compound  symmetry  system  theory  remark  result  measured
BTO  Amm2  -1% (010) biaxial strain  rigid-ion Morse (force field)  doubtful  average volume per atom 12.6 Å³ per atom  unstrained BaTiO3 (Amm2): volume = 12.85 Å³/atom (diffraction)
paraelectric lithium niobate  -  -3% (0001) biaxial strain  DFT-PBEsol  -  lattice parameter a 5.024 Å; unit-cell edge length c 13.98 Å; density 4.822 g/cc; mean nearest-neighbour (NN) spacing 1.890 Å; shortest bond length from Li to its first coordination sphere 1.871 Å; maximum first-shell Li–neighbour separation r_max 1.871 Å  unstrained LiNbO3 (R-3c): a = 5.138, c = 13.499 Å (diffraction); unstrained LiNbO3 (trigonal 3m, R3c): density = 4.64 g/cm³ (single crystal)
Cr3C2N  P-62m  -0.8% biaxial strain in the (0001) plane  LDA (VWN)  doubtful  electronic density of states near the Fermi level (within about 0.2 eV) 0.403 states/eV per atom  -
ordered GeS₀.₂₅Se₀.₇₅  Cc  -  rev-vdW-DF2  -  average volume per atom 22.8 Å³ per atom  -
NbYSe₄  P6̄m2  with the lattice vectors of ScNbSe₄  optB88-vdW  -  electronic density of states near the Fermi level (within about 0.2 eV) 1.111 states/eV per atom  -
Ga₃P₂As  P3m1  pressure: 4 GPa  PET-MAD-S 1.6 (machine-learned potential)  -  average volume per atom 20.0 Å³ per atom  -
ordered Zr₀.₅Ti₀.₅O₂  Cmmm  -0.5% (001) biaxial strain  DFT-PBEsol  -  average volume per atom 11.5 Å³ per atom  -
BiNb2Ge2Sb  P4mm  -  PET-MAD-S 1.6 (machine-learned potential)  -  lowest zone-center optical phonon frequency (negative if imaginary) 95.50 cm^-1  -
In2Ga3N5  R3m  -3.6% biaxial strain in the (0001) plane, other dimensions held  DFT-PBEsol  -  strain energy per atom 43.45 meV/atom; mean in-plane normal stress in the tension-positive convention -15.84 GPa  -
vacancy-ordered double perovskite Cs2PtCl6  Fm-3m  +0.5% uniaxial strain along [111]  PET-MAD-S 1.6 (machine-learned potential)  -  strain energy per atom 0.042 meV/atom; axial stress under uniaxial loading (tensile positive) 0.090 GPa  -
CeRbOSe  Pmm2  +3.6% (001) biaxial strain  SevenNet-l3i5 (machine-learned potential)  -  average volume per atom 34.7 Å³ per atom  -
CdPbSeTe  R3m  pressure: 6 GPa  DFT-HSE06  -  computed E_gap 0.23 eV  -
ZrNbSiO₆  P3m1  -  MACE-MPA-0 (machine-learned potential)  -  lowest zone-center optical phonon frequency (negative if imaginary) -314.4 cm^-1  -
NbSiAs  P4/nmm  -  DFT-PBE  -  average volume per atom 16.3 Å³ per atom  volume = 16.04 Å³/atom (diffraction)
ordered Sn₀.₅Ge₀.₅Sb₂Te₄  -  free-standing 2D crystal  DFT-PBEsol  -  average electron effective mass 0.10 mₑ  -
SnVS₄  Cmmm  pressure: 1 GPa  DFT-PBEsol  -  lattice parameter a 8.006 Å; lattice constant b 8.033 Å; unit-cell edge length c 3.727 Å; density 4.128 g/cc; mean nearest-neighbour (NN) spacing 2.369 Å; shortest bond length from S to its first coordination sphere 2.334 Å  -